DFT results

a Pourbaix diagram (r2SCAN, with tabulated energies of ions and oxides) gives Cu4Na5O9 in C2/m (pH: 7) a driving force to decompose in water at pH 7 and 1.23 V of 0.34 eV per atom, a share of its atoms other than O and H that dissolve or leave as gas at pH 7 and 1.23 V of 56 % and a volume of the solids with oxygen that it turns into at pH 7 and 1.23 V, over its own of 0.4.
a Pourbaix diagram (r2SCAN+U, with tabulated energies of ions and oxides) gives VCrO4 in Cc (pH: 7) a driving force to decompose in water at pH 7 and 1.23 V of 0.19 eV per atom, a share of its atoms other than O and H that dissolve or leave as gas at pH 7 and 1.23 V of 100 % and a volume of the solids with oxygen that it turns into at pH 7 and 1.23 V, over its own of 0.0.
a Pourbaix diagram (r2SCAN+U, with tabulated energies of ions and oxides) gives UScBa2O6 in Fm-3m (pH: 7) a driving force to decompose in water at pH 7 and 1.23 V of 0.27 eV per atom and a share of its atoms other than O and H that dissolve or leave as gas at pH 7 and 1.23 V of 50 %.
a Pourbaix diagram (r2SCAN, with tabulated energies of ions and oxides) gives BeCoFeV in R-3m (pH: 7) a driving force to decompose in water at pH 7 and 1.23 V of 4.90 eV per atom, a share of its atoms other than O and H that dissolve or leave as gas at pH 7 and 1.23 V of 19 % and a volume of the solids with oxygen that it turns into at pH 7 and 1.23 V, over its own of 2.3.
a Pourbaix diagram (r2SCAN+U, with tabulated energies of ions and oxides) gives Ba3FeOsO7 in I4mm (pH: 7) a driving force to decompose in water at pH 7 and 1.23 V of 0.42 eV per atom, a share of its atoms other than O and H that dissolve or leave as gas at pH 7 and 1.23 V of 80 % and a volume of the solids with oxygen that it turns into at pH 7 and 1.23 V, over its own of 0.1.